Calculated properties

cubic perovskite CaSnO3 (Pm-3m) by DFT (PBE) -> V/N 14 Å³/atom [experimental value: volume 10.97 Å³/atom (diffraction)]
Co6Pd (C2/m, No. 12) by PET-OMat-S (machine-learned potential) -> V/N 12 Å³/atom
CaGeMoO6 (P312, No. 149) by DFT (PBE) -> V/N 13 Å³/atom
IrPt2CuAl2 (P-4m2, No. 115) by revPBE -> V/N 17 Å³/atom